Crystal  Space group  System  Theory  Remark  Volume [Å³/atom]  lab value
NaYBi  I4/mmm  -4.5% biaxial strain in the (001) plane  revPBE  -  28.3  -
LaKTe2  R-3m  -  revPBE  -  41.1  volume = 38.36 Å³/atom (diffraction)
ordered Rb0.5K0.5HoS2  C2/m  -  PBE  -  26.9  -
CsCl-type RhMn  -  -  PBEsol  -  13.4  volume = 14.10 Å³/atom (diffraction)
PbSnO3  Cmcm  -  MACE-MPA-0+D3(BJ) (machine-learned potential)  -  14.3  PbSnO3 (Fd-3m): volume = 15.39 Å³/atom (diffraction)
RbAgIn2Br8  P-1  at 1 GPa  SevenNet-0 (machine-learned potential)  -  31.7  -
ZnCoO2  P3m1  -0.75% biaxial strain in the (0001) plane  rigid-ion Morse (force field)  not the ground state  11.7  -
V4NbSi3  I4/mcm  +2.4% biaxial strain in the (001) plane  PET-OMAD-S (machine-learned potential)  -  13.9  -
ordered HfGe0.5Si0.5O4  Imm2  -  revTPSS  -  10.7  -
ordered Ga0.5Al0.5P0.25As0.75  Cm  +2% uniaxial strain along [100]  MACE-MPA-0 (machine-learned potential)  -  23.1  -
AlB2-type lutetium diboride  -  -0.5% biaxial strain in the (0001) plane  PET-MAD-S 1.6 (machine-learned potential)  -  10.9  unstrained LuB2 (P6/mmm): volume = 11.26 Å³/atom (diffraction)
Sb3InO4Se2  Amm2  at 4 GPa  PET-OMat-S (machine-learned potential)  -  16.4  -